First-principles data

cubic NbMoCo$_{4}$ (#216) | DFT (PBE) (remark: doubtful: it includes the strain energy of another functional's geometry) | formation enthalpy: -0.04 eV atom⁻¹
hexagonal NbW$_{3}$Te$_{8}$ (#187) | DFT-LDA (remark: doubtful: it includes the strain energy of another functional's geometry) | formation enthalpy: -0.17 eV atom⁻¹
monoclinic Cu$_{3}$In$_{2}$ScO$_{6}$ (#12) | MACE-MPA-0 (machine-learned potential) | formation enthalpy: -1.67 eV atom⁻¹
hexagonal molybdenum monosulfide (MoS) (#194) | DFT (PBE) (remark: doubtful: it includes the strain energy of another functional's geometry) | formation enthalpy: -0.10 eV atom⁻¹
In3As2Sb (P3m1) | DFT (PBEsol) | formation enthalpy: -0.14 eV atom⁻¹
cubic CoCu (#221) | DFT (PBE) (remark: doubtful: it includes the strain energy of another functional's geometry) | formation enthalpy: 0.30 eV atom⁻¹
monoclinic CrZn$_{13}$ (#12) | SevenNet-l3i5 (machine-learned potential) | formation enthalpy: -0.01 eV atom⁻¹
ZrSn4S10 (P-3m1) | MACE-MPA-0+D3(BJ) (machine-learned potential) | formation enthalpy: -0.77 eV atom⁻¹
trigonal Hf$_{2}$TiCN$_{2}$ (#156) | DFT (PBE) | formation enthalpy: -1.51 eV atom⁻¹
hexagonal gallium nitride (GaN) (#194) | DFT-LDA (remark: doubtful: it includes the strain energy of another functional's geometry) | formation enthalpy: -0.46 eV atom⁻¹; vs experiment: GaN (P63mc): formation enthalpy = -100 kJ/mol
monoclinic Fe$_{3}$CoB$_{4}$ (#6) | PET-OMat-S (machine-learned potential) | formation enthalpy: -0.36 eV atom⁻¹
zinc blende titanium monoantimonide | DFT (PBEsol) | formation enthalpy: 0.31 eV atom⁻¹; vs experiment: TiSb (P63/mmc): formation enthalpy = -126.6 kJ/mol (powder, 298 K, high-temperature direct synthesis calorimetry)